C2H6N8O3 (P-1): theory against experiment

Volume. Calculations give 9.3 Å³/atom with r2SCAN+rVV10. Experiment gives 9.79 Å³/atom (173 K, diffraction).